{"formula": "tetragonal manganese aluminum silicide Mn2AlSi", "sg": "I4mm", "xc": "AM05", "computed bandgap energy [eV]": 0.0}
{"formula": "monoclinic sodium strontium lanthanum selenide NaSr2LaSe4", "sg": "P2/m", "xc": "vdW-DF", "computed bandgap energy [eV]": 1.7}
{"formula": "orthorhombic Co1 H1 O2", "sg": "Cmc2_1", "xc": "r2SCAN+rVV10", "volume [Å³/atom]": 8, "observed": "Co1 H1 O2 (P63/mmc): volume = 7.77 Å³/atom (diffraction)"}
{"formula": "MgMoN2", "sg": "P63/mmc", "case": "+4.5% shear strain between [0001] and [11-20]", "xc": "vdW-DF", "computed bandgap energy [eV]": 0.7}
{"formula": "tetragonal zinc iron nitride ZnFe7N2", "sg": "I4/mmm", "xc": "DFT-PBEsol", "lowest optical-branch frequency at the BZ center (negative for an imaginary mode) [1/cm]": 35.07}
{"formula": "triclinic Ag1 Au1 N4 Te2", "sg": "P-1", "case": "uniaxial [010] strain of +1.5%, laterally clamped", "xc": "HSE06+D3", "strain energy per atom [meV per atom]": 0.085, "uniaxial stress (tension positive) [GPa]": 0.201}
{"formula": "hexagonal yttrium nickel telluride Y2Ni2Te", "sg": "P-6m2", "xc": "DFT-PBEsol", "elastic modulus C33 [GPa]": 136.5, "elastic modulus C44 [GPa]": 28.88, "Poisson's ratio (Hill)": 0.349, "longitudinal wave velocity of the polycrystalline aggregate [km s⁻¹]": 4.356, "shear sound speed (polycrystalline) [km s⁻¹]": 2.098, "Θ_D (elastic) [K]": 252.6}
{"formula": "monoclinic CaCu2Sn2 intermetallic", "sg": "C2/m", "case": "cell parameters taken from SrCu2Sn2", "xc": "DFT-r2SCAN", "remark": "without LO-TO splitting", "highest Γ-point phonon frequency [1/cm]": 202}
{"formula": "monoclinic Al7 As1 In1 N5 P2", "sg": "Pm", "case": "+1% [010] uniaxial strain", "xc": "sX-LDA", "remark": "doubtful: the gap is so narrow that the bands may be crossed or inverted", "computed minimum direct band gap [eV]": 0.054}
{"formula": "monoclinic barium yttrium gold telluride BaYAuTe3", "sg": "P2_1/m", "xc": "DFT (LDA)", "remark": "doubtful: it includes the strain energy of another functional's geometry", "E_form [eV atom⁻¹]": -1.2}
{"formula": "R-Nb2O5", "sg": "C2/m", "case": "+1% uniaxial strain along [010]", "xc": "DFT-r2SCAN", "volume [Å³/atom]": 14, "observed": "unstrained Nb2O5 (C2/m): volume = 14.64 Å³/atom (diffraction)"}
{"formula": "cubic Al1 Mg1 Nb1 O6 Sr1", "sg": "F-43m", "xc": "DFT-HSE06", "ρ [g/cm3]": 4.844, "⟨d_NN⟩ [Å]": 2.051, "unit-cell edge length a [Å]": 7.660, "average distance between Sr and its 12 nearest neighbours [Å]": 2.709, "average distance between Mg and its 12 nearest neighbours [Å]": 2.709}